DFT results

DFT (PBE) predicts that the (110) surface of SrCa (space group P4/mmm) (14.4 Å film) has a work function of 2.65 eV.
DFT (r2SCAN) predicts that a Vac_As^{0} center (site 4 of 6) in GaB5As6 (space group Cm, monoclinic) (supercell size: 36 atoms) has a net spin moment of the cell of 1 μB and a largest spin moment on one atom of 0.300 μB.
MS2 gives an In_Sn center in ordered Sn0.5Ge0.5Se2 (space group I-4, tetragonal) (1 out of 5) a net spin moment of the cell of 0.929 μB and a largest spin moment on one atom of 0.083 μB.
DFT (r2SCAN) predicts that AlGa2PAs2 (space group Cm, monoclinic) (remark: doubtful) has an electron effective mass of 0.23 electron masses.
vdW-DF-C09 predicts that the (10-10) surface of Ga5AlN6 (space group P31m) (9.5 Å film) has an ionization energy of 5.98 eV.
DFT (PBEsol) predicts that the ordered Hg0.5Zn0.5Te(11-20) surface (space group R3m, rhombohedral) (6.7 Å slab) has a surface energy of 0.25 J/m².
DFT (r2SCAN) gives the SnCuAu2(110) surface (space group P4mm, tetragonal) (5.0 Å slab) (remark: doubtful: it includes the strain energy of another functional's geometry) a surface energy of 0.57 J/m².
DFT (PBE) gives ordered Si0.375Ge0.625 (space group P-43m, cubic) a formation energy of 0.03 eV per atom.
DFT (r2SCAN) gives a 2D slab of Sn3CdO4 (space group Amm2, orthorhombic) (2-layer-thick film) (remark: doubtful) an ionization energy of 5.21 eV.
Measurements on BaTe (cubic, Fm-3m) find an electron affinity of 1.43 eV (298 K). DFT (PBEsol) gives the B1 barium telluride(110) surface (12.3 Å slab) an electron affinity of 2.71 eV.
DFT (r2SCAN) gives the beta-sodium disulfide(11-20) surface (6.7 Å slab) an electron affinity of 2.62 eV.
DFT (r2SCAN) predicts that NaBiO3 (space group R-3c) has a highest zone-centre vibration of the computed cell of 667.2 cm⁻¹.
HSE06@PBE gives ordered In0.25Ga0.25Al0.5P (space group Cm, monoclinic) a theoretical band gap of 2.26 eV.
DFT (PBE) gives a N_O center (site 3 of 3) in ordered Ba0.5Sr0.5NbO3 (space group P4/mmm, tetragonal) (N doping level: 8.33%) a density of states within about 0.4 eV of the Fermi level of 0.228 states/eV per atom.
DFT (PBE) gives an Ag_In center in CsCl-type InPd (1 out of 16) a density of states within about 0.4 eV of the Fermi level of 0.334 states/eV per atom.
DFT (PBEsol) predicts that the HgGeSe2(100) surface (space group Pmn2_1, orthorhombic) (7.8 Å slab) has a mean distance to the nearest neighbour of 2.437 Å, a distance between the film's outermost nuclei of 7.102 Å and a shortest distance between two atoms of 2.338 Å.
PET-OMat-S+D3(BJ) (machine-learned potential) predicts that ordered In0.5Ga0.5Se (space group C2/m, monoclinic) has a lowest optical phonon at the zone centre (negative if imaginary) of 38.44 cm⁻¹.
revPBE gives Sb2NbVO10 (space group Pm) (remark: doubtful: it includes the strain energy of another functional's geometry) a formation energy of -1.57 eV per atom.
When NaPF6 (Fm-3m) is measured, the volume is 13.79 Å³/atom (diffraction). PET-MAD-S 1.6 (machine-learned potential) gives sodium hexafluorophosphate (space group Fm-3m, cubic) a volume of 14.5 Å³ per atom.
DFT (PBEsol) gives the (11-20) surface of Ga3P2As (space group P3m1) (7.9 Å film) (remark: doubtful: it includes the strain energy of another functional's geometry) a surface energy of 0.77 J/m².
SevenNet-0 (machine-learned potential) gives a Vac_Ti^{0} center in ordered Hf0.25Zr0.5Ti0.25Si (space group Pm, monoclinic) (32-atom host supercell, chemical potentials taken from the elemental phases) a formation energy of 2.83 eV.
rev-vdW-DF2 gives the tetragonal platinum(II) sulfide(101) surface (18.1 Å slab) an electron affinity of 5.23 eV.
DFT (PBE) predicts that a Vac_In^{0} center (next to 2 As and 2 P) in ordered In0.5Ga0.5P0.75As0.25 (space group Pmm2, orthorhombic) (supercell size: 32 atoms) (remark: doubtful) has a net spin moment of the cell of 0.104 μB and a largest spin moment on one atom of 0.040 μB.
PET-MAD-S 1.6 (machine-learned potential) gives a neutral H interstitial in Ga2NP (space group R3m) (28-atom cell, from the pure elements) a formation energy of 0.16 eV.
EAM (force field) predicts that L10 PdNi has a shear modulus (Hill average) of 49.43 GPa, a Young's modulus (Hill average) of 134.1 GPa, an elastic constant C11 of 227.1 GPa, an elastic constant C12 of 94.85 GPa, an elastic constant C13 of 140.9 GPa and an elastic constant C33 of 188.5 GPa.
Experimentally, ZrO2 (P21/c) has a volume of 11.72 Å³/atom (diffraction). rigid-ion Morse (force field) gives zirconia (space group C2/m, monoclinic) a volume of 15.1 Å³ per atom.
RPBE predicts that MoGeSi (space group Cmmm, orthorhombic) (remark: doubtful: it includes the strain energy of another functional's geometry) has a formation energy of -0.25 eV per atom.
DFT (PBE) predicts that a Va_V^{0} center (3-fold site) in VTa2N3 (space group P3, trigonal) (36-atom host supercell, chemical potentials taken from the elemental phases) has a formation energy of 4.35 eV.
hybrid DFT (HSE06) predicts that BiSbSeTe2 (space group P1, triclinic) has a theoretical widest gap near the Fermi level of 0.638 eV and a theoretical gap between filled and empty levels of 0.638 eV.
DFT (PBE) gives a Ge_i^{0} center in Si4GeC3 (space group P-43m, cubic) (supercell size: 32 atoms) a density of states within about 0.4 eV of the Fermi level of 0.101 states/eV per atom.
DFT (r2SCAN) gives TiGeSi (space group C2/c, monoclinic) a formation energy of -0.44 eV per atom.
SevenNet-l3i5 (machine-learned potential) predicts that K substituting for Ca in cubic perovskite CaSnO3 (space group Pm-3m) (1 in 8) has a substitution energy of 2.72 eV.